DFT results

Sb2Fe2Ga2O9 (Pbam); PBE+U; lattice constant a 8.221 Å; cell length b 8.329 Å; length of lattice vector c 6.002 Å
NaLaHf2O6 (Amm2), started as Amm2; PBE; lattice constant a 8.278 Å; cell length b 5.768 Å; length of lattice vector c 5.835 Å; ρ_calc 7.330 g cm⁻³; mean nearest-neighbour distance 2.141 Å; shortest distance between hafnium and a neighbouring atom 2.033 Å
CoAg2Cu (Ama2), under uniaxial strain of +1% in the [010] direction; PBEsol; lattice constant a 4.308 Å; cell length b 9.645 Å; length of lattice vector c 5.383 Å; ρ_calc 10.04 g cm⁻³; mean nearest-neighbour distance 2.557 Å; shortest center-to-vertex distance in the Cu coordination polyhedron 2.492 Å
GeSi3C3Sn (P3m1); PBE; lattice constant a 3.385 Å; length of lattice vector c 11.51 Å; ρ_calc 4.529 g cm⁻³; mean nearest-neighbour distance 2.003 Å
wurtzite cadmium(II) sulfide (P63mc); PBEsol; lattice constant a 4.130 Å; length of lattice vector c 6.721 Å; ρ_calc 4.833 g cm⁻³; mean nearest-neighbour distance 2.525 Å; vs experimental value: a = 5.83 Å, density 4.8 g/cm³ (hexagonal)
V8CN (P4/mmm), at 6 gigapascals; PBE; lattice constant a 3.918 Å; length of lattice vector c 7.819 Å; ρ_calc 5.998 g cm⁻³; mean nearest-neighbour distance 2.114 Å; shortest center-to-vertex distance in the C coordination polyhedron 1.959 Å; maximum distance from C to its first-shell neighbors 1.971 Å
DyMn6Ge6 (P6/mmm); PBE; lattice constant a 5.187 Å; length of lattice vector c 8.128 Å; vs experimental value: a = 5.226, c = 8.165 Å (diffraction)
ZrSnSe2S2, two-dimensional structure; PBE; lattice constant a 3.733 Å; cell length b 6.637 Å; mean nearest-neighbour distance 2.588 Å; height difference Δz between the highest and lowest atoms 3.102 Å
BaZnSe2 (P3m1); PBE; lattice constant a 4.491 Å; length of lattice vector c 7.935 Å; ρ_calc 4.322 g cm⁻³; mean nearest-neighbour distance 2.653 Å; shortest center-to-vertex distance in the Ba coordination polyhedron 3.022 Å; maximum distance from Ba to its first-shell neighbors 3.231 Å
HfZrTiN3 (Imm2); PBEsol; lattice constant a 3.134 Å; cell length b 4.439 Å; length of lattice vector c 9.403 Å; ρ_calc 9.129 g cm⁻³; mean nearest-neighbour distance 2.187 Å
ZrReSe4 (P-6m2), under uniaxial strain of +2.4% in the [11-20] direction; PBE+D3(BJ); lattice constant a 3.475 Å; length of lattice vector c 12.34 Å; ρ_calc 7.483 g cm⁻³; mean nearest-neighbour distance 2.596 Å; shortest center-to-vertex distance in the Se coordination polyhedron 2.529 Å; maximum distance from Se to its first-shell neighbors 2.667 Å
Mg4SSe3 (Pm); PBEsol; lattice constant a 6.688 Å; cell length b 4.168 Å; length of lattice vector c 7.226 Å; ρ_calc 3.018 g cm⁻³; mean nearest-neighbour distance 2.509 Å
HfZr3O8 (P-4m2), under biaxial strain of +1.5% in the (001) plane; PBEsol; lattice constant a 3.632 Å; length of lattice vector c 10.27 Å; ρ_calc 7.112 g cm⁻³; mean nearest-neighbour distance 2.086 Å; shortest center-to-vertex distance in the O coordination polyhedron 2.078 Å; maximum distance from O to its first-shell neighbors 2.089 Å
Li2Eu2Sn (Fdd2); PBE+U; lattice constant a 10.47 Å; cell length b 17.00 Å; length of lattice vector c 6.447 Å
BaIn2Al2 (Imm2); PBEsol; lattice constant a 4.735 Å; cell length b 4.745 Å; length of lattice vector c 11.57 Å; ρ_calc 5.378 g cm⁻³; mean nearest-neighbour distance 2.912 Å
IrPt4Al7 (P2/m), at 4 gigapascals; PBE; lattice constant a 5.146 Å; cell length b 4.277 Å; length of lattice vector c 9.479 Å; ρ_calc 9.508 g cm⁻³; mean nearest-neighbour distance 2.482 Å; shortest center-to-vertex distance in the Pt coordination polyhedron 2.446 Å
NdNiO3 (Pnma); PBE+U; lattice constant a 5.518 Å; cell length b 7.719 Å; length of lattice vector c 5.425 Å; vs experimental value: a = 5.382, b = 7.61, c = 5.389 Å (diffraction, on the paper's own axes)
beta-manganese dioxide (P42/mnm); PBEsol; lattice constant a 4.376 Å; length of lattice vector c 2.831 Å; ρ_calc 5.325 g cm⁻³; mean nearest-neighbour distance 1.867 Å; shortest center-to-vertex distance in the Mn coordination polyhedron 1.867 Å; maximum distance from Mn to its first-shell neighbors 1.877 Å; vs experimental value: a = 4.39, c = 2.87 Å (pyrolusite (β, rutile type)), density 5.08 g/cm³ (tetragonal, 298 K)
GdCo2Sn4 (Pnma); PBE+U; lattice constant a 18.24 Å; cell length b 4.354 Å; length of lattice vector c 7.108 Å
Nd3Co2Si3 (Cmcm); PBE; lattice constant a 4.141 Å; cell length b 11.04 Å; length of lattice vector c 14.01 Å
wurtzite magnesium telluride; PBEsol; lattice constant a 4.558 Å; length of lattice vector c 7.408 Å; ρ_calc 3.784 g cm⁻³; mean nearest-neighbour distance 2.786 Å; shortest center-to-vertex distance in the Mg coordination polyhedron 2.786 Å; maximum distance from Mg to its first-shell neighbors 2.791 Å; vs experimental value: a = 4.52, c = 7.33 Å (wurtzite), density 3.85 g/cm³ (wurtzite)
monoclinic cobalt metagermanate, spin-paired calculation; r2SCAN; lattice constant a 9.482 Å; cell length b 8.639 Å; length of lattice vector c 5.079 Å; ρ_calc 5.811 g cm⁻³; vs experimental value: CoGeO3 (monoclinic pyroxene, C2/c): a = 9.662, b = 8.993, c = 5.17 Å (300 K, powder XRD, on the paper's own axes)
WMoCuAl5 (P4/mmm), under biaxial strain of -1.6% in the (001) plane; PBE; lattice constant a 3.714 Å; length of lattice vector c 8.344 Å; ρ_calc 6.899 g cm⁻³; mean nearest-neighbour distance 2.626 Å; shortest center-to-vertex distance in the W coordination polyhedron 2.626 Å; maximum distance from W to its first-shell neighbors 2.725 Å
SnGeSSe (Pm), under biaxial strain of +3% in the (001) plane; r2SCAN+rVV10; lattice constant a 4.651 Å; cell length b 3.991 Å; length of lattice vector c 10.92 Å; ρ_calc 4.952 g cm⁻³; mean nearest-neighbour distance 2.556 Å; shortest center-to-vertex distance in the S coordination polyhedron 2.428 Å
GeSi5 (P3m1), under biaxial strain of +2.25% in the (0001) plane; PBEsol; lattice constant a 3.955 Å; length of lattice vector c 9.381 Å; ρ_calc 2.784 g cm⁻³; mean nearest-neighbour distance 2.370 Å; shortest center-to-vertex distance in the Ge coordination polyhedron 2.405 Å; maximum distance from Ge to its first-shell neighbors 2.416 Å
SnPtS4 (P2/m), under biaxial strain of +2% in the (001) plane; PBE+D3(BJ); lattice constant a 5.406 Å; cell length b 3.701 Å; length of lattice vector c 6.201 Å; ρ_calc 5.917 g cm⁻³; mean nearest-neighbour distance 2.431 Å; shortest center-to-vertex distance in the S coordination polyhedron 2.401 Å
SrAgSF (P4/nmm), under uniaxial strain of -2.4% in the [001] direction; PBEsol; lattice constant a 4.070 Å; length of lattice vector c 8.700 Å; ρ_calc 5.681 g cm⁻³; mean nearest-neighbour distance 2.547 Å; shortest center-to-vertex distance in the F coordination polyhedron 2.460 Å; maximum distance from F to its first-shell neighbors 2.460 Å; vs experimental value: unstrained SrAgSF (P4/nmm): a = 4.059 Å
CdCr4O9 (P4/n); PBE+U; lattice constant a 8.477 Å; length of lattice vector c 4.853 Å
moncheite (platinum ditelluride); PBE; lattice constant a 4.086 Å; length of lattice vector c 5.382 Å; ρ_calc 9.606 g cm⁻³; mean nearest-neighbour distance 2.724 Å; shortest center-to-vertex distance in the Pt coordination polyhedron 2.724 Å; maximum distance from Pt to its first-shell neighbors 2.724 Å; vs experimental value: a = 4.026, c = 5.221 Å (Cd(OH)2 type, 293 K, X-ray powder diffraction), density 10.16 g/cm³ (moncheite)
HfZrS4 (P2/m); PBE+D3(BJ); lattice constant a 5.735 Å; cell length b 3.618 Å; length of lattice vector c 6.262 Å; ρ_calc 5.087 g cm⁻³; mean nearest-neighbour distance 2.539 Å; β (conventional cell) 90.03 °
ZrTiN2 (R-3m); LDA; lattice constant a 3.088 Å; length of lattice vector c 15.08 Å; ρ_calc 6.685 g cm⁻³; mean nearest-neighbour distance 2.156 Å; shortest center-to-vertex distance in the Ti coordination polyhedron 2.130 Å; maximum distance from Ti to its first-shell neighbors 2.130 Å
simple cubic silicon, under biaxial strain of +2% in the (111) plane; PBEsol; lattice constant a 2.523 Å; ρ_calc 2.909 g cm⁻³; mean nearest-neighbour distance 2.523 Å; shortest center-to-vertex distance in the Si coordination polyhedron 2.523 Å; maximum distance from Si to its first-shell neighbors 2.523 Å; (111) out-of-plane strain -3.135 %; vs experimental value: Si (Fd-3m): density 2328 kg/m³ (300 K, n-type)